We ran DFT-PBEsol on tetragonal SnSi5 (I-4m2) and found that its θD from elastic constants is 466.7 K. When trigonal AlB2N2P (P3m1) (-3% (0001) biaxial strain) is calculated with DFT-PBEsol, the θD from elastic constants is 796.6 K. When cubic TiWRuAl (F-43m) is calculated with DFT (r2SCAN), the θD from elastic constants is 334.0 K. We ran DFT (r2SCAN) on tetragonal PtAu (P4/mmm) and found that its θD from elastic constants is 171.2 K. When HfTiB2 (P4/mmm) is calculated with DFT-PBEsol, the θD from elastic constants is 472.4 K. When tetragonal TiTaGe2 (P4/mmm) is calculated with DFT (r2SCAN), the θD from elastic constants is 339.9 K. When hexagonal close-packed Pb is calculated with DFT-PBEsol, the θD from elastic constants is 107.4 K. As measured, Pb (Fm-3m) has a Debye temperature of 85 K (calorimetric, fit at T near theta/2). When Au is calculated with DFT-PBEsol, the θD from elastic constants is 146.1 K. As measured, it has a Debye temperature of 165 K (compiled low-temperature limit). When hexagonal ordered MoAs0.5P0.5 (P-6m2) is calculated with DFT-PBEsol, the θD from elastic constants is 529.8 K. When trigonal InBP2 (P3m1) is calculated with DFT-PBEsol, the θD from elastic constants is 398.0 K. We ran DFT-PBEsol on rhombohedral HfTiC (R3m) and found that its θD from elastic constants is 406.7 K. We ran DFT (r2SCAN) on hexagonal ordered Hf0.5Zr0.5N (P-6m2) and found that its θD from elastic constants is 567.2 K.